First-principles data

| crystal | symmetry | functional | volume [Å³/atom] | lab value |
|---|---|---|---|---|
| perovskite KCuF3 | I4/mcm | optB86b-vdW | 13.3 | volume = 13.49 Å³/atom (diffraction) |
| rutile CrO₂ | P4₂/mnm, tetragonal | r²SCAN0 | 9.2 | volume = 9.50 Å³/atom (diffraction) |
| tetragonal USi₂ | - | B3LYP | 20.0 | volume = 18.14 Å³/atom (diffraction) |
| MnGeAs2 | I-42d | B3LYP | 24.9 | - |